DFT (LDA) gives tetragonal CuAlSnSe4 (space group #82) (+1% (001) biaxial strain) (remark: without LO-TO splitting) a top zone-centre optical mode of 350 cm^-1.
As measured, GaSb (F-43m) has a highest zone-centre phonon of 226 cm⁻¹ (by Raman scattering, on a bulk sample). DFT-PBEsol predicts that GaSb (gallium(III) antimonide) (-1% (001) biaxial strain) (remark: without LO-TO splitting) has a top zone-centre optical mode of 223 cm^-1.
HSE03 gives RbLiZnF6 (space group P312) (remark: without LO-TO splitting) a top zone-centre optical mode of 471 cm^-1.
DFT-r2SCAN predicts that orthorhombic La4CuIn3 (space group #25) (uniaxial [010] strain of +1%) (remark: without LO-TO splitting) has a top zone-centre optical mode of 164 cm^-1.